KEr2CuSe4 (Cmcm): calculated and measured properties

### Volume
| source | value | notes |
|---|---|---|
| r²SCAN | 24.99 Å³/atom | calculated |
| expt. | 24.69 Å³/atom | diffraction |